| compound | space group | system | expt. | theory | remark | result |
|---|---|---|---|---|---|---|
| GeSSe | C2 | - | - | PET-OMAD-S (machine-learned potential) | without LO-TO splitting | highest Γ-point phonon frequency 328 cm^-1 |
| O5TiW | Pm | - | - | PET-MAD-S 1.6 (machine-learned potential) | - | volume 12.0 Å³ per atom |
| alpha-O3W | P4/nmm | - | volume 13.83 Å³/atom (diffraction) | PBEsol | - | volume 13.9 Å³ per atom |
| Bi3N8V3 | Pm | -2.4% axial strain in the [100] direction | - | PBE | - | lattice parameter a 7.661 angstrom; lattice constant b 3.406 angstrom; c lattice constant 9.429 angstrom; ρ_calc 6.391 g/cm^3; mean nearest-neighbor separation 1.939 angstrom; shortest center-to-vertex distance in the Bi coordination polyhedron 2.213 angstrom |
| body-centered cubic Nb | - | at 4 GPa | Nb (Im-3m) at ambient pressure: volume 17.98 Å³/atom (diffraction) | PBEsol | - | volume 17.1 Å³ per atom |
| zinc-blende BrCu | - | +1.6% axial strain along [110] at fixed cross-section | unstrained BrCu (F-43m): highest zone-centre phonon 135 cm⁻¹ (77 K, inelastic neutron scattering) | GFN1-xTB (tight binding) | without LO-TO splitting | highest Γ-point phonon frequency 164 cm^-1 |
| Ba2BiO6Ta | P4/mmm | - | - | PBE | - | D(E) averaged from about 0.2 eV below to about 0.2 eV above EF 0.091 states/eV per atom |
| infinite-layer FeO2Sr | - | - | ordered moment 3.6 μB (for Fe, at 10 K, by neutron diffraction, on a powder) | PBEsol | - | D(E) averaged from about 0.2 eV below to about 0.2 eV above EF 0.467 states/eV per atom; ⟨vF⟩ 3.241 10⁵ m/s; spin polarization around the Fermi energy -71.05 %; largest atomic spin magnetic moment 2.992 μB |
| Br3H3Sc2 | R32 | - | - | vdW-DF-cx | - | electron effective mass m* 0.83 m0 |
| Fe8Ga6Ni8Si7 | Fm-3m | - | - | PBE | - | volume 12.2 Å³ per atom |
| CdHgSeTe | Pmm2 | strained +3.6% in shear between [001] and [010] | - | revTPSS | doubtful: the gap is so narrow that the bands may be crossed or inverted | calculated minimum direct energy gap 0.071 eV |
| Al6As5P | P3m1 | - | - | GFN1-xTB (tight binding) | - | C44 25.53 GPa; isotropic Poisson ratio (VRH) 0.312; estimated Vickers hardness (empirical correlation) 4.428 GPa; longitudinal wave velocity of the polycrystalline aggregate 5.437 km s⁻¹; aggregate shear-wave velocity VS 2.839 km s⁻¹; elastic Debye temperature θD 339.6 K |
| NaAgVF6 | P1 | - | - | PBE+U | - | volume 15.4 Å³ per atom |
| AlPd3 | Pm-3m | fixed Ni3Al cell | - | r2SCAN | - | D(E) averaged from about 0.2 eV below to about 0.2 eV above EF 0.563 states/eV per atom; ⟨vF⟩ 4.733 10⁵ m/s |
| AlB2-type YB2 | P6/mmm | -1.5% uniaxial strain along [1-100] | unstrained YB2 (AlB2 type, P6/mmm): density 5.05 g/cm³ (calculated from lattice parameters); unstrained YB2 (hexagonal, P6/mmm): a = 3.298, c = 3.843 Å | PBEsol | - | lattice parameter a 3.236 angstrom; c lattice constant 3.830 angstrom; ρ_calc 5.241 g/cm^3; mean nearest-neighbor separation 2.127 angstrom; shortest center-to-vertex distance in the B coordination polyhedron 1.854 angstrom; distance from B to its farthest first-shell neighbor 1.887 angstrom |
| Cu2O4SnZn | P4mm | at 4.5 GPa | - | rev-vdW-DF2 | - | volume change -11.20 % |
| NbO8Ti2W | Pm | - | - | PET-OMat-S (machine-learned potential) | - | minimum optical phonon frequency ω_min at the Γ point (imaginary modes negative) -198.4 cm^-1 |
| Ga3NP2 | Cmc2_1 | - | - | vdW-DF-cx | - | electron effective mass m* 0.13 m0 |
| FeMnNi2 | Pmmm | -3.6% axial strain in the [001] direction | - | MEAM (force field) | - | volume 11.4 Å³ per atom |
| Ni6SbS2 | I4mm | - | - | WC | - | formation energy from the elements -0.22 eV atom⁻¹ |
| cubic GaMn3 | Fm-3m | in the ferromagnetic phase | GaMn3 (D0_22, I4/mmm): ordered moment 3.29 μB (for Mn, 2b site, total magnitude, tilted 21 deg from c-axis, neutron diffraction) | PBEsol | - | D(E) averaged from about 0.4 eV below to about 0.4 eV above EF 1.326 states/eV per atom; spin polarization around the Fermi energy 15.28 %; largest atomic spin magnetic moment 1.177 μB |
| Ge3N8Si2Sn | Pm | -1.6% axial strain in the [010] direction | - | PBEsol | - | volume 12.2 Å³ per atom |
| CMo | P6_3mc | - | - | RPBE | - | D(E) averaged from about 0.4 eV below to about 0.4 eV above EF 0.516 states/eV per atom |
| P4Ta2VW | P3m1 | - | - | PBEsol | - | formation energy from the elements -0.86 eV atom⁻¹ |